At the DFT-PBEsol level, Nb3WPd4Si4 [Pm] shows a mean density of states in a window of roughly ±0.4 eV centred on EF of 0.531 states/eV per atom. At the DFT-PBEsol level, tetragonal ZrNb3O8 [I-42m] (biaxial ε∥ = -0.75%, (110) plane) shows a V/N of 11 Å3/atom. At the SCAN level, InGaSe2 [P4/mmm] (+3% biaxial strain in the (001) plane) shows a V/N of 24 Å3/atom. At the DFT (LDA) level, Cs6OI4 [R-3c] shows a V/N of 44 Å3/atom. At the DFT-PBEsol level, a sheet of Sc2BiSbSe4Te2 (-2% biaxial strain in its plane) shows a calculated lowest direct bandgap of 1.265 eV. Experiment gives TiBaO3 (P4mm) an electron mass of 6.5 m_e (n-type). At the vdW-DF-cx level, tetragonal perovskite TiBaO3 shows an electron effective mass of 0.59 m0. According to PET-OMAD-S (machine-learned potential), orthorhombic WTa2 [Fmmm] (under uniaxial strain of -0.75% in the [100] direction) has a V/N of 17 Å3/atom. At the PET-OMAD-S (machine-learned potential) level, LuLaRu6Si4 [P6/mmm] shows a V/N of 16 Å3/atom. Experimentally, unstrained HfO2 (P21/c) has a highest zone-centre phonon of 773 cm⁻¹ (Raman scattering). According to CHGNet 0.3.0 (machine-learned potential), HfO2 [P42/nmc] (-2% biaxial strain in the (001) plane) (remark: without LO-TO splitting) has a top zone-centre optical mode of 650 cm^-1. According to DFT (LDA), cubic ThO2 (biaxial ε∥ = +1%, (001) plane) (remark: doubtful) has an electron effective mass of 1.50 m0. According to DFT-PBEsol, orthorhombic Nb2TaN3 [Amm2] has a heat of formation of -1.4 eV atom⁻¹. According to HSE06@PBE, a free-standing 2D crystal of ordered GaTe0.5Se0.5 (uniaxial strain of +1% in the sheet plane, transverse to the shortest primitive vector) has a calculated lowest direct bandgap of 1.888 eV.